- Fe2Zr2AsI (space group R3m): GGA-PBEsol mean electron effective mass 0.41 m_e
- bcc K: GGA-PBEsol density 0.942 g/cm³; vs experiment: density 0.86 g/cm³ (bcc)
- MnCl2 (space group C2/m), -1.2% biaxial strain in the (001) plane: rev-vdW-DF2 volume 21.9 Å³/atom
- ordered MoS0.5Se1.5, 2D sheet, uniaxial Δa/a_0 = +0.8%, with a the shortest lattice vector: HSE06@PBE (remark: doubtful) ionization energy 5.40 eV
- PdPtGe2 (space group P4mm): GGA-PBEsol density 11.95 g/cm³, mean distance to the nearest neighbour 2.523 Å, lattice constant a 3.496 Å, lattice constant c 5.082 Å, mean distance from the Pt site to its 10 nearest neighbours 2.747 Å
- RbYF4 (space group R-3m): GGA-PBEsol shear modulus (Hill average) 27.01 GPa, Young's modulus (Hill average) 69.57 GPa, elastic constant C11 98.89 GPa, elastic constant C12 48.51 GPa, elastic constant C13 31.23 GPa
- AlBP2 (space group P3m1): HSE06@PBE calculated band gap 1.09 eV
- low quartz (SiO2): GGA-PBE (remark: doubtful: it includes the strain energy of another functional's geometry) energy relative to the I-4m2 structure -32.75 meV/atom
- ordered Hf0.5Zr0.5N (space group P-6m2), P-6m2 site ordering, fraction of unlike pairs = 17%: AM05 (remark: doubtful: the k-mesh, or the interpolation on it, may be too coarse) density of states within about 0.4 eV of the Fermi level 0.250 states/eV per atom
- GaZn2Zr (space group P4/mmm): revPBE formation energy -0.42 eV/atom
- Ti2LaKO6 (space group Amm2): SevenNet-l3i5+D3(BJ) (machine-learned potential) (remark: doubtful: the cell is unstable against strain in DFT) shear modulus (Hill average) 84.58 GPa, Young's modulus (Hill average) 214.7 GPa, Poisson's ratio (Hill average) 0.269, longitudinal speed of sound in a polycrystal 7.229 km/s, transverse speed of sound in a polycrystal 4.063 km/s, elastic Debye temperature 588.2 K
- Pt3Mn3SbP2 (space group P-6): r²SCAN (remark: doubtful: it includes the strain energy of another functional's geometry) formation energy -0.43 eV/atom
- hexagonal diamond Si, uniaxial [1-100] strain of -1%: modified Tersoff (force field) energy relative to the unstrained cell 1.085 meV/atom, uniaxial stress, positive in tension -1.729 GPa
- Fe4Co2PtNi (space group Amm2): GGA-PBEsol formation energy -0.01 eV/atom
- Nb3AsP2 (space group Cm), Cm site ordering, fraction of unlike pairs = 25%: PET-MAD-S 1.6 (machine-learned potential) bulk modulus 165 GPa
- Sb2SeTe2, 2D sheet: DFT-LDA calculated band gap 0.82 eV
- Hf3SiO8 (space group Immm), uniaxial [010] strain of -1.6%: HSE06@PBE calculated band gap 4.60 eV
- hcp La: GGA-PBE density of states within about 0.2 eV of the Fermi level 2.038 states/eV per atom, mean Fermi velocity 3.252 10⁵ m/s
- AlInSc4N6 (space group C2/m): PET-OMat-S (machine-learned potential) volume 11.3 Å³/atom
- ZrMg (space group P-6m2): GGA-PBE (remark: without LO-TO splitting) highest zone-center phonon frequency 226 cm-1
- PbGe7 (space group Pmm2): DFT-LDA density of states within about 0.4 eV of the Fermi level 0.117 states/eV per atom
- spinel Ga2ZnO4, uniaxial [111] strain of +3.6%: GGA-PBEsol volume 10.6 Å³/atom
- Mo2P3F3 (space group Cmmm), at p = 3 GPa: GGA-PBE volume 20.1 Å³/atom
- HfPtSe4 (space group P2/m), +1.6% biaxial strain in the (100) plane: PBE+D3(BJ) calculated band gap 0.00 eV
- rutile GeO2 (space group P42/mnm), at 4 GPa: DFT-LDA change in volume -1.546 %
- PbTiTa2Se8 (space group Cm), +1.6% biaxial strain in the (001) plane: GGA-PBEsol volume 27.0 Å³/atom
- Fe3CoNi8 (space group P2/m): MACE-MPA-0 (machine-learned potential) volume 11.2 Å³/atom
- SnCSi6 (space group P-42m), -1.5% biaxial strain in the (001) plane: GFN1-xTB (tight binding) volume 19.5 Å³/atom
- PdSe2O5 (space group C2/c): DFT-LDA volume 12.9 Å³/atom; vs experiment: volume 14.49 Å³/atom (193 K, diffraction)
- ordered Ta0.5Nb0.5P (space group P-6): PET-OMat-S (machine-learned potential) lowest optical phonon at the zone centre (negative if imaginary) -44.52 cm⁻¹
- Al3Ga3N4P2 (space group Cm): PET-MAD-S 1.6 (machine-learned potential) formation energy -0.79 eV/atom
- BC8 C: r²SCAN mean electron effective mass 0.41 m_e; vs experiment: C (diamond, Fd-3m): electron mass 0.386 m_e (single crystal, conductivity, time-resolved cyclotron resonance)